Calculations on InAlP2 in I-42d (on the r2SCAN structure) with G0W0 from r2SCAN yield a calculated E_gap of 2.63 eV. In experiments on Al0.5In0.5P (alloy, F-43m), the smallest direct gap is 2.69 eV (film, 5 K).